Q: What does r²SCAN give for CaCO3 (space group Pnma) (+0.8% biaxial strain in the (001) plane)?
A: The m_e* is 1.34 m_e.

Q: What does PBEsol give for zinc-blende GaN (space group F-43m, no. 216)?
A: The average volume per atom is 11 Å^3/atom.
Experiment gives GaN (P63mc) a volume of 11.52 Å³/atom (diffraction).

Q: What does PBE+D3(BJ) give for WSSe (space group Cm) (+1.6% biaxial strain in the (100) plane)?
A: The reciprocal of the direction-averaged inverse hole effective mass is 0.677 m_e, the elastic strain energy is 7.430 meV atom⁻¹ and the mean in-plane stress σ_∥ (positive = tensile) is 3.985 GPa.

Q: What does PW91 give for monoclinic Y4AsO4Cl (space group P2/m, no. 10) (+0.5% uniaxial strain along [010])?
A: The computed bandgap is 1.0 eV.

Q: What does MACE-MPA-0 (machine-learned potential) give for rhombohedral Sr2Hf7O16 (space group R-3, no. 148) (-1.5% biaxial strain in the (0001) plane)?
A: The average volume per atom is 12 Å^3/atom.

Q: What does GFN1-xTB (tight binding) give for orthorhombic AgCuHgI4 (space group P222, no. 16) (+2.4% biaxial strain in the (100) plane, other dimensions held) (remark: without LO-TO splitting)?
A: The highest optical phonon frequency at Γ is 171 cm⁻¹.

Q: What does PBEsol give for KNbO3 (space group Pm-3m)?
A: The average volume per atom is 13 Å^3/atom.
When KNbO3 (P4mm) is measured, the volume is 12.98 Å³/atom (diffraction).

Q: What does PET-OMAD-S (machine-learned potential) give for B1 AgCl?
A: The average volume per atom is 20 Å^3/atom.
When AgCl (Fm-3m) is measured, the volume is 21.33 Å³/atom (diffraction).

Q: What does LDA give for hexagonal Sc3NSe3 (space group P-62m, no. 189) (-1.5% uniaxial strain along [11-20])?
A: The density of states within about 0.2 eV of the Fermi energy is 0.080 states/eV per atom.

Task: estimate the PBEsol result for SnGeO4 (space group Cmmm).
Answer: longest O bond length in the first coordination shell 2.079 angstrom

Task: estimate the LDA result for Ti3Co3GeSi2 (space group P-6).
Answer: density of states within about 0.2 eV of the Fermi energy 0.761 states/eV per atom

Task: estimate the PET-OMAD-S (machine-learned potential) result for rhombohedral In2Al3P3As2 (space group R3m, no. 160) (+1.6% biaxial strain in the (0001) plane).
Answer: average volume per atom 24 Å^3/atom